{"compound": "orthorhombic ZnBeSe2", "space_group": "Pmc21, #26", "method": "HSEsol", "theoretical band gap [eV]": 3.29}
{"compound": "Cs2ZnTe2", "space_group": "P42/mcm", "method": "DFT-PBEsol", "bulk modulus [GPa]": 14}
{"compound": "orthorhombic Bi2TiO5", "space_group": "Cmc21, #36", "method": "DFT-HSE06", "theoretical least direct gap [eV]": 3.88, "theoretical band gap with spin-orbit coupling [eV]": 3.60}
{"compound": "(001)-oriented tetragonal Ba3Sc2Te2O12 surface", "space_group": "P42/mcm, #132", "method": "DFT-r2SCAN", "surface energy [J/m2]": 1.20}
{"compound": "triclinic Pd18P23S13", "space_group": "P1, #1", "method": "DFT-r2SCAN", "formation energy [eV/atom]": -0.46}
{"compound": "cubic PbNbF7", "space_group": "Pa-3, #205", "method": "r²SCAN, with faces that a learned potential relaxed and DFT didn't", "formation energy of a 5 nm particle, from slabs that a learned potential relaxed and DFT didn't [eV per atom]": -3.123}
{"compound": "tetragonal Cs5Na4Te4", "space_group": "I4/mmm, #139", "method": "DFT-HSE06", "theoretical band gap [eV]": 0.00}
{"compound": "triclinic LiMg3InTe5", "space_group": "P1, #1", "method": "r²SCAN+rVV10", "volume [Å³/atom]": 33.1}
{"compound": "orthorhombic NiRhPb3", "space_group": "Pnma, #62", "method": "DFT-PBEsol", "theoretical band gap [eV]": 0.00}
{"compound": "(111)-oriented orthorhombic Co2AlB2 surface", "space_group": "Cmmm, #65", "method": "DFT-r2SCAN", "surface energy [J/m2]": 1.63}
{"compound": "monoclinic Nb7C6", "space_group": "C2/m, #12", "system": "O in dilute solid solution", "method": "DFT-r2SCAN", "heat of solution of O on C's site [eV]": -2.28, "heat of solution of O on C's site at saturation [eV]": 1.27, "change of volume by one atom of O on C's site [Å³]": -0.1}
{"compound": "rhombohedral Sr6MgPt7F42", "space_group": "R-3, #148", "method": "r²SCAN0", "formation energy [eV/atom]": -2.66}
{"compound": "CsHf2Te3Se", "space_group": "R-3m", "method": "r²SCAN+rVV10", "shear modulus [GPa]": 17, "Young's modulus [GPa]": 42}
{"compound": "orthorhombic K2W2O7", "space_group": "P21212, #18", "method": "DFT-r2SCAN", "theoretical band gap [eV]": 2.91}
{"compound": "orthorhombic Cm3NbO7", "space_group": "C2221, #20", "method": "DFT-r2SCAN", "shear modulus [GPa]": 72, "Young's modulus [GPa]": 185}
{"compound": "cubic ZnMnMo4O8", "space_group": "F-43m, #216", "method": "r²SCAN+U", "theoretical least direct gap [eV]": 2.58}
{"compound": "realgar (As4S4)", "space_group": "P21/c, #14", "method": "r²SCAN+rVV10", "volume [Å³/atom]": 25.0, "observed": "volume 25.03 Å³/atom (293 K, diffraction)"}
{"compound": "triclinic GaAl2CrVSiO12", "space_group": "P-1, #2", "method": "DFT-r2SCAN", "shear modulus [GPa]": 57, "Young's modulus [GPa]": 145}
{"compound": "rhombohedral Mg2SeS", "space_group": "R-3m, #166", "method": "the study of doping limits (r²SCAN+rVV10, against HSE06's band edges)", "p-type doping limit above the valence-band top [eV]": -0.20, "n-type doping limit below the conduction-band bottom [eV]": -0.11}
{"compound": "(10-12)-oriented hexagonal YRh2 surface", "space_group": "P63/mmc, #194", "method": "DFT-r2SCAN", "surface energy [J/m2]": 1.76}
{"compound": "monoclinic BaTb2O4", "space_group": "C2/m, #12", "method": "DFT-r2SCAN", "bulk modulus [GPa]": 115}
{"compound": "triclinic Mn8TiSi15O40", "space_group": "P-1, #2", "method": "r²SCAN+U", "volume [Å³/atom]": 9.9}
{"compound": "(10-14)-oriented rhombohedral Sr2CuO2Cl surface", "space_group": "R-3m, #166", "method": "DFT-r2SCAN", "surface energy [J/m2]": 0.56}
{"compound": "monoclinic Cs8USn7I8O48", "space_group": "C2, #5", "method": "DFT-r2SCAN", "bulk modulus [GPa]": 48}